Simulation summary

Crystal & Symmetry & System & Theory & Remark & Result & experiment \\
\hline
MgLa2SnO6 & R-3, no. 148 & ε_[0001] = +2.4%, uniaxial & r2SCAN meta-GGA & - & mean transverse strain -0.473 % & - \\
Ca2MgPAs & Cmc21 & - & optB88-vdW & - & volume 24.6 Å³ per atom & - \\
Hf2NSe & P6_3/mmc, no. 194 & - & r2SCAN meta-GGA & - & volume 15.4 Å³ per atom & - \\
FeNiCo2Ge8 & Immm & - & SevenNet-l3i5 (machine-learned potential) & doubtful: it relaxed to a cell whose proportions differ from the given one's by over 8% & volume 17.0 Å³ per atom & - \\
ZnV2O6 & C2, no. 5 & (100) in-plane biaxial strain of +1.5% & DFT (PBEsol) & - & lattice constant b 3.660 Å; lattice constant c 6.838 Å; density 3.520 g/cm³; mean distance to the nearest neighbour 1.738 Å; shortest distance from O to its first shell of neighbours 1.652 Å; longest distance from O to its first shell of neighbours 1.972 Å & - \\
AuAg2In & F222, no. 22 & - & MS-PBEl & - & calculated band gap 0.00 eV & - \\
EuCa2Zn2 & Cmmm, no. 65 & - & DFT (PBEsol) & doubtful & density of states within about 0.2 eV of the Fermi level 1.060 states/eV per atom & - \\
Pd2Cu3 & C2/m, no. 12 & - & r2SCAN meta-GGA & - & volume 12.9 Å³ per atom & - \\
CaPt3B & P-6m2, no. 187 & - & HSE06 hybrid DFT & doubtful: it includes the strain energy of another functional's geometry & formation energy -0.83 eV per atom & - \\
Ba3Sc4O9 & R-3m & on the lattice of Ba3Lu4O9 & SCAN0 & - & calculated band gap 5.64 eV & - \\
La3GeSeS & C2, no. 5 & - & DFT (PBEsol) & - & calculated band gap 0.00 eV & - \\
CrB-type YGe & Cmcm, no. 63 & ε_[100] = -1.2%, uniaxial & r2SCAN+SOC & - & volume 22.6 Å³ per atom & - \\
Zn3Al2S5Se & R3, no. 146 & - & r2SCAN meta-GGA & - & static dielectric constant 8.1 & - \\
TaMoCN & Pmn2_1, no. 31 & at the lattice parameters of TaNbCN & optB88-vdW & - & density of states within about 0.2 eV of the Fermi level 0.460 states/eV per atom & - \\
KNbSe3 & R-3, no. 148 & - & MACE-MPA-0 (machine-learned potential) & doubtful & bulk modulus 20 GPa & - \\
Mo2Al & P-3m1 & - & r2SCAN meta-GGA & - & formation energy -0.19 eV per atom & - \\
Hf2ZrPb3 & Cmmm, no. 65 & - & DFT (PBEsol) & - & density of states within about 0.2 eV of the Fermi level 0.430 states/eV per atom; shear modulus (Hill average) 33.41 GPa; Young's modulus (Hill average) 89.87 GPa; Poisson's ratio (Hill average) 0.345; longitudinal speed of sound in a polycrystal 3.311 km/s; transverse speed of sound in a polycrystal 1.611 km/s & - \\
CuSiP2 & I-42d, no. 122 & - & r2SCAN meta-GGA & - & lowest optical phonon at the zone centre (negative if imaginary) 108.7 cm⁻¹ & - \\
CaPb2SnTe4 & P2/m, no. 10 & ε_[001] = +1.2%, uniaxial & optPBE-vdW & - & energy relative to the unstrained cell 0.657 meV/atom; uniaxial stress, positive in tension 0.513 GPa & - \\
Co2Si & Fm-3m, no. 225 & (001) in-plane biaxial strain of +2% & r2SCAN+rVV10 & - & volume 12.1 Å³ per atom & unstrained Co2Si (Pnma): volume 10.89 Å³/atom (diffraction) \\
ordered Ga0.5In0.5N & Pmn2_1, no. 31 & - & DFT-LDA & doubtful: it includes the strain energy of another functional's geometry & formation energy -0.61 eV per atom & - \\
Pb4GeS4Se & R3m, no. 160 & - & DFT (PBEsol) & - & volume 24.8 Å³ per atom & - \\
MgCaZn3O5 & Imm2, no. 44 & - & SevenNet-l3i5 (machine-learned potential) & - & volume 13.3 Å³ per atom & - \\
ordered AlP0.75As0.25 & Pmm2, no. 25 & - & PBEsol+D3 & doubtful & hole mass (harmonic mean over directions) 0.326 m_e & - \\